DFT results

crystal	space group	case	measured	method	remark	result
orthorhombic Hf2SiGe	Pmn21	-	-	AM05	-	ΔH_f -0.82 eV atom⁻¹
YB2	I4/mmm	-	YB2 (P6/mmm): volume 12.12 Å³/atom (diffraction)	HSE	-	mean atomic volume 15.7 Å³ per atom
trigonal CsNaZn2Sb2	P-3m1	-	-	HSE	-	frequency of the lowest Γ-point optical mode (negative values denote imaginary frequencies) 39.58 cm⁻¹
rhombohedral YSc2AlN4	R-3m	(10-10)-plane biaxial strain: -0.8%	-	PET-OMat-S (machine-learned potential)	-	frequency of the lowest Γ-point optical mode (negative values denote imaginary frequencies) 132.2 cm⁻¹
CaSnS2	P4/mmm	-	-	GGA-PBEsol	-	mean atomic volume 23.1 Å³ per atom
Ga4TeSeS2	Cm	+1% biaxial strain in the (100) plane	-	r2SCAN+D3(BJ)	-	mean atomic volume 25.3 Å³ per atom
Ca2ScAg3	P4/mmm	-	-	PET-OMat-S (machine-learned potential)	-	frequency of the lowest Γ-point optical mode (negative values denote imaginary frequencies) 53.37 cm⁻¹
tetragonal Ag2CdI4	P-42m	-	-	optB88-vdW	-	c13 17.94 GPa; c33 29.63 GPa; c44 6.45 GPa; isotropic Poisson ratio (VRH) 0.375; speed of sound (longitudinal, polycrystalline) 2.222 km/s; polycrystalline shear wave velocity 0.994 km/s
tetragonal AuF	I4/mmm	-	-	r2SCAN+rVV10	-	DOS within ~0.2 eV of E_F 0.986 states/eV per atom; mean carrier speed at the Fermi energy 1.871 10⁵ m/s
Mg2Cd2ZnTe5	I-4m2	-	-	HSE	-	calculated electronic band gap 2.17 eV
InVO4	I41/a	-	InVO4 (Cmcm): volume 13.53 Å³/atom (diffraction)	MS1	-	mean atomic volume 11.1 Å³ per atom
monoclinic In2BNP2	Cm	ε_[001] = -0.75%, uniaxial	-	GGA-PBEsol	without LO-TO splitting	highest Γ-point phonon frequency 937 cm⁻¹
monoclinic LaScO4	Cm	-	-	GGA-PBEsol	-	highest Γ-point phonon frequency of the simulation cell 806.6 cm⁻¹
rock salt TiN	-	(001)-plane biaxial strain: +1.5%	unstrained TiN (Fm-3m): density 5.43 g/cm³ (theoretical (fully dense) value)	r²SCAN	-	density 5.293 g/cm^3; nearest-neighbor distance averaged over all atoms 2.104 Å; shortest center-to-vertex distance in the Ti coordination polyhedron 2.104 Å; longest Ti bond length in the first coordination shell 2.148 Å; ε_⊥ (normal to the (001) plane) -0.599 %
tetragonal EuNiZnAl2	I4mm	-	-	HSE	-	mean atomic volume 19.1 Å³ per atom
NbNiCuAl	P63mc	-	-	HSE	-	mean atomic volume 13.8 Å³ per atom
rhombohedral BaRh2Sb	R-3m	-	-	MACE-MPA-0 (machine-learned potential)	-	frequency of the lowest Γ-point optical mode (negative values denote imaginary frequencies) 49.54 cm⁻¹
rhombohedral Al2PSb	R3m	-	-	r2SCAN+SOC	-	mean atomic volume 24.8 Å³ per atom
Rb2NaInF6	I4/m	+1.2% biaxial strain in the (110) plane	-	r²SCAN	doubtful	mean atomic volume 16.5 Å³ per atom
L10 VPt	-	ε_[001] = +1%, uniaxial	-	PET-OMat-S (machine-learned potential)	-	frequency of the lowest Γ-point optical mode (negative values denote imaginary frequencies) 163.4 cm⁻¹
orthorhombic GeSiO4	Pmmm	-	-	rigid-ion Morse (force field)	-	mean atomic volume 8.9 Å³ per atom
rhombohedral NaCuAl2O4	R-3m	superlattice with a 1 + 1 repeat	-	GAM	-	c11 280.7 GPa; c12 113.7 GPa; c13 46.38 GPa; c33 245.7 GPa; c44 -489.5 GPa; 50th-percentile optical transition energy 9.164 eV
monoclinic Ti2Rh3Au	P2/m	-	-	HISS	-	calculated electronic band gap 0.00 eV
rhombohedral TiNbC2	R-3m	-	-	GGA-PBEsol	-	phonon-limited basal-plane resistivity at 300 K 16.74 μΩ cm; ρ_c (phonon-limited, 300 K) 15.92 μΩ cm; λ_ep 0.506; conduction-electron mean free path at 300 K 6.356 nm